Calculations on a B-for-C substitution (B_C) (site 1 of 2) in 4H-SiC (space group P6_3mc) (site fraction 1/16) with PET-OMAD-S (machine-learned potential) yield a substitution energy of 2.0 eV.

With DFT-PBE, we obtain for Ta2O5(010) (space group Pmmn) (slab thickness = 19.7 Å) an electron affinity of 4.5 eV. In experiments on Ta2O5 (phase not stated), the electron affinity is 3.3 eV.

With PET-OMat-S (machine-learned potential), we obtain for a Sb-for-Se substitution (Sb_Se) (site 1 of 2) in Cd3Hg3Se2Te4 (space group P1) (site fraction 1/4) a substitution energy of 1.5 eV.

With HSE06@PBE, we obtain for In2AlP3 (space group I-4m2) a calculated band gap of 2.1 eV.

With DFT-PBEsol, we obtain for a neutral O vacancy in NbO (space group Pm-3m) (24-atom cell) a mean outward shift of the defect site's first shell of neighbours of -0.091 Å and a largest shift of a host atom of 0.091 Å.

With PBE+D3(BJ), we obtain for a 2D slab of Ga4SeS3 (space group Cm) (2-layer) (remark: doubtful) an electron affinity of 4.2 eV.

With DFT (LDA), we obtain for a neutral Li interstitial (Li_i) in Ba2OI2 (space group Ibam) (30-atom supercell) a largest shift of a host atom of 0.234 Å.

Calculations on the (10-10) surface of HfN (space group P63/mmc) (10.9 Å film) with DFT-r2SCAN (remark: doubtful: it includes the strain energy of another functional's geometry) yield a surface energy of 2.3 J/m².

Calculations on LaFeSi(100) (space group P4/nmm) (slab thickness = 12.1 Å) with DFT-r2SCAN (remark: doubtful) yield a work function of 3.1 eV. As measured, LaFeSi (P4/nmm) has a work function of 3.2 eV (powder).

With DFT-PBE, we obtain for a (111)-oriented slab of CoSi2 (~12 Å thick) a lattice constant a of 3.799 Å, a mean distance to the nearest neighbour of 2.307 Å and a height between the outermost atoms of 10.58 Å.

Calculations on a neutral In vacancy defect (Vac_In) (site 3 of 4) in In4GaAlN6 (space group P3m1) (36-atom supercell) with WC (remark: doubtful: the moment doesn't fit the electron count, so bands are partly filled on this k-mesh) yield a net spin moment of the cell of 2.794 μB and a largest spin moment on one atom of 0.247 μB.

With DFT-PBE, we obtain for SnSiO4 (space group C2) a lowest optical phonon at the zone centre (negative if imaginary) of 71.11 cm⁻¹, a mean electronic relative permittivity of 2.559 and a long-wavelength refractive index (mean over directions) of 1.600.

With WC, we obtain for Ru3RhCo2Al6 (space group Cmmm) a density of states within about 0.4 eV of the Fermi level of 0.611 states/eV per atom.

With DFT-PBEsol, we obtain for a neutral lattice vacancy (Vac_Si) (site 1 of 2) in R8 Si (-1% biaxial (0001) strain, 32-atom supercell, elemental reference states) a defect formation energy of 2.3 eV.

Calculations on a B-for-Al substitution (B_Al) (site 4 of 5) in InAl5N6 (space group Cm) (site fraction 1/10) with PET-OMat-S (machine-learned potential) yield a substitution energy of 3.0 eV.

With MACE-MPA-0 (machine-learned potential), we obtain for a Li-for-Zn substitution (Li_Zn) in ZnCo2S4 (space group I4_1/amd) (site fraction 1/4) a substitution energy of -0.5 eV.